{"compound": "chalcopyrite LiInSe₂", "method": "G₀W₀@r²SCAN, with spin-orbit coupling where it matters, averaged at 300 K, over all directions", "avg. mh* at the G0W0 level [mₑ]": 0.894}
{"compound": "LiSc₄O₅", "space_group": "I4/m", "method": "DFT-r2SCAN", "ρ [g/cm³]": 4.22, "energy above the lowest-energy combination of other phases [meV atom⁻¹]": 47, "energy of cohesion [eV per atom]": 6.37, "DOS at the Fermi level [per eV per atom]": 0.29}
{"compound": "S₄N₄", "space_group": "I4̄2m", "method": "DFT-r2SCAN", "total magnetic moment per atom [μB/atom]": 0.00}
{"compound": "In₂TiO₅", "space_group": "Pnma", "method": "Meep, on r²SCAN with the gap of HSE06", "efficiency η of a metalens zone (λ = 532 nm) [%]": 38.2}
{"compound": "Li2MgF4", "space_group": "Pbam", "method": "DFT-HSE06", "computed direct band gap [eV]": 10.19}
{"compound": "arsenopyrite-type FeAsTe", "method": "DD-r²SCANH with spin-orbit coupling", "computed E_gap [eV]": 1.20}
{"compound": "Ta₂NiRh₅", "space_group": "Pbam", "method": "DFT-r2SCAN", "shear modulus of elasticity [GPa]": 145, "modulus of elasticity [GPa]": 371}
{"compound": "Cs₂HfS₃", "space_group": "Cmcm", "method": "r²SCAN+rVV10", "total magnetic moment per atom [μB/atom]": 0.00}
{"compound": "Cu₂CdGeTeS₃", "space_group": "Cm", "method": "r²SCAN+rVV10", "computed E_gap [eV]": 0.53}
{"compound": "CsCl-type ScAu", "system": "(110) slab", "method": "DFT-r2SCAN", "work function Φ [eV]": 3.69}
{"compound": "Zn2GeSe4", "space_group": "I-42m", "method": "DFT-r2SCAN", "dh [pC/N]": 0.0, "highest piezoelectric charge constant in shear [pC/N]": 3.7, "highest piezoelectric coupling k² for thickness-shear vibration [%]": 0.2}
{"compound": "La₄Sn₂O", "space_group": "I4/mmm", "system": "(001) slab", "method": "DFT-r2SCAN", "work function Φ [eV]": 2.61}
{"compound": "Rb₂S₅", "space_group": "P2₁2₁2₁", "method": "AMSET (on r²SCAN's bands)", "μe in the photodiode [cm²/Vs]": 2.2, "hole drift mobility in the photodiode [cm²/Vs]": 0.4}
{"compound": "TlSbF6", "space_group": "R-3", "system": "(14-50) surface", "method": "r²SCAN+rVV10", "surface energy per unit area [J m-2]": 0.24}
{"compound": "ZrNb₂C₃", "space_group": "P3̄m1", "method": "DFT-r2SCAN", "α²F-weighted log-average phonon energy from r2SCAN [meV]": 29.0, "London magnetic penetration depth of the defect-free crystal from r2SCAN [nm]": 48, "intrinsic coherence length ξ0 [nm]": 65, "relative spread of the superconducting gap Δk across the Fermi surface in r2SCAN [%]": 19, "r2SCAN product λ⟨ω²⟩ of EPC constant and mean square phonon frequency [meV²]": 1235}
{"compound": "BaSiN₂", "space_group": "Cmce", "measured": "optical gap 4.1 eV (roughly, at an unstated temperature)", "method": "DFT-HSE06", "computed direct band gap [eV]": 4.30}
{"compound": "Zr₂Be₂Hg", "space_group": "Cmmm", "method": "DFT-r2SCAN", "ρ [g/cm³]": 8.10, "energy above the lowest-energy combination of other phases [meV atom⁻¹]": 13, "energy of cohesion [eV per atom]": 4.17, "DOS at the Fermi level [per eV per atom]": 0.44}
{"compound": "SrBiFeTiO6", "space_group": "R3", "system": "(01-15) surface", "method": "DFT-r2SCAN", "remark": "may be polar", "surface energy per unit area [J m-2]": 1.05}
{"compound": "CaHgZn₂S₄", "space_group": "I4̄2m", "method": "Boltzmann equation in r²SCAN", "fraction of the phonon thermal conductivity carried by interband tunneling at 300 K (r2SCAN BTE) [%]": 10.44, "κL,max/κL,min at 300 K (r2SCAN, BTE)": 1.46, "lowest directional κL at 300 K (r2SCAN) [W/(m·K)]": 1.28, "mean relative phonon linewidth at 300 K (BTE, r2SCAN) [%]": 3.00, "average κL at 300 K (BTE, r2SCAN) [W/(m·K)]": 1.68}
{"compound": "Ra₁₀(PO₄)₆S", "space_group": "P3̄", "method": "DFT-r2SCAN", "B0 [GPa]": 61}
{"compound": "Au₂TeS₂", "space_group": "C2/m", "method": "r²SCAN+rVV10", "enthalpy of formation [eV per atom]": 0.15}
{"compound": "TiAs", "space_group": "P63/mmc", "method": "DFT-r2SCAN", "enthalpy of formation [eV per atom]": -1.06}
{"compound": "LiLuTeS", "space_group": "P3m1", "method": "DFT-HSE06", "computed E_gap [eV]": 2.48}
{"compound": "Rh₅Pt₂", "space_group": "I4/mmm", "system": "(103) slab", "method": "DFT-r2SCAN", "work function Φ [eV]": 4.91}